Computed values

Pt3Rh in Pm-3m (at 2 GPa) was studied in SCAN (remark: doubtful), where its average Fermi velocity equals 3.493 10⁵ m/s. Within DFT (r2SCAN), SnGe in Cm, monoclinic is found to have a mean radius of the first coordination shell around the tin site of 2.949 Å. Mo2PbBaO6 in Fm-3m, cubic was studied in DFT (r2SCAN) (remark: doubtful: the cell and its end members may not have kept one structure), where its E_mix (ref. BaMoO3 and PbMoO3, both Pm-3m) equals 0.210 meV atom⁻¹. Within HSEsol, Rh3W in P63/mmc, hexagonal is found to have a wavenumber of the lowest-lying optical phonon at the Brillouin zone centre (negative if imaginary) of 107.5 cm^-1. Within DFT (r2SCAN), Pd6MgY in P4/mmm, tetragonal is found to have a phonon-induced electrical resistivity parallel to the basal plane at 300 K of 18.72 uOhm cm, a ρ_c (phonon-limited, 300 K) of 17.74 uOhm cm, an electron-phonon coupling constant λ of 0.377 and an electronic MFP λ_e (T = 300 K) of 9.188 nm. Within DFT (r2SCAN), Na2GeBr2Cl2 in Cmmm, orthorhombic (under uniaxial strain of +2% in the [010] direction) is found to have a longest Br bond length in the first coordination shell of 3.033 Å and a mean lateral strain ε_lat of -0.311 %. Ba5P4 in Cmce, orthorhombic (biaxial ε_∥ = +1.5%, (001) plane) was studied in vdW-DF2, where its volume per atom equals 35.8 Å³ per atom. In experiments on unstrained Ba5P4 (Pnma), the volume is 32.10 Å³/atom (diffraction). BiTi2 in I4/mmm, tetragonal (biaxial ε_∥ = +3%, (100) plane) was studied in DFT-PBEsol, where its wavenumber of the lowest-lying optical phonon at the Brillouin zone centre (negative if imaginary) equals 58.53 cm^-1. Within DFT-PBEsol, Zn3Hg2S2Te3 in R3m, rhombohedral (biaxial ε_∥ = +1%, (10-10) plane) is found to have a volume per atom of 27.0 Å³ per atom. MnSi2 in P4/mmm was studied in OFR2, where its volume per atom equals 12.7 Å³ per atom. Within PET-OMAD-S (machine-learned potential), CaBa2Si6 in R-3, rhombohedral is found to have a G_Hill of 34.31 GPa, a Hill Young's modulus E_H of 85.27 GPa, a maximum zone-centre vibrational frequency of the computational cell of 418.2 cm^-1, an E_mix (ref. BaSi2 and CaSi2, both P-3m1) of 10.17 meV atom⁻¹, a Poisson's ratio (Voigt–Reuss–Hill average) of 0.243 and a polycrystalline longitudinal sound velocity of 5.154 km s⁻¹. Within PET-OMat-S (machine-learned potential), Al3InB2P6 in P3m1, trigonal is found to have a wavenumber of the lowest-lying optical phonon at the Brillouin zone centre (negative if imaginary) of 50.30 cm^-1. spinel magnesium indium selenide was studied in r2SCAN+D3(BJ)-ATM, where its formation energy equals -0.91 eV per atom. Within DFT (r2SCAN), cesium hexafluorotitanate (Cs2TiF6) in Fm-3m, cubic is found to have a volume per atom of 20.3 Å³ per atom. Experiment gives Cs2TiF6 (P-3m1) a volume of 18.59 Å³/atom (295 K, diffraction). SnBaN2 in I-42d, tetragonal was studied in SOGGA, where its static relative permittivity equals 18.8. Mg7ZnSi4 in P-43m was studied in hybrid DFT (HSE06), where its volume per atom equals 20.7 Å³ per atom. TiMo2Si3 in Amm2, orthorhombic was studied in rev-vdW-DF2, where its calculated band gap equals 0.00 eV. Ga3ZnSc3Ge2 in P-62m, hexagonal was studied in HSE12, where its electronic density of states near the Fermi level (within about 0.2 eV) equals 0.263 states/eV per atom. Nb5TaN6 in P-6m2, hexagonal was studied in MACE-MPA-0 (machine-learned potential), where its volume per atom equals 10.9 Å³ per atom. Na2LaO6I in R-3 was studied in TASK, where its m_e* equals 0.80 m0. Within DFT-PBEsol, SnCaSe2 in C2/m, monoclinic is found to have a volume per atom of 25.9 Å³ per atom. InYCO in P63mc, hexagonal was studied in DFT-PBEsol (remark: without LO-TO splitting), where its maximum zone-center phonon frequency (no LO-TO splitting) equals 562 cm^-1. Within DFT-PBEsol, Au2BaO4 in I41/a, tetragonal (+2.4% uniaxial deformation along [001], cell otherwise fixed) is found to have a static relative permittivity of 11.4. Within DFT (LDA), IrAgK2Cl6 in P-3m1, trigonal (+1% uniaxial deformation along [1-100], cell otherwise fixed) is found to have an E_strained − E_unstrained of 0.168 meV atom⁻¹ and a uniaxial stress σ (positive in tension) of 0.373 GPa.